Crystal & Symmetry & Functional & Result & expt. \\
\hline
Heusler Co2MnSi & Fm-3m & RPBE & a-axis lattice constant 5.671 angstrom & a = 5.645 Å (Heusler) \\
Pd2MnSn & Fm-3m & optB88-vdW & μ_spin(Mn) 3.93 μB & ordered moment 4.23 μB (for Mn, magnetic and neutron diffraction study) \\
B1 SrO & - & r2SCANh & theoretical minimum direct band gap 4.69 eV & smallest direct gap 5.79 eV (NaCl structure, 2 K, at X) \\
orthorhombic ZnSiN2 & - & DFT (r2SCAN) & E_f -0.96 eV atom⁻¹ & - \\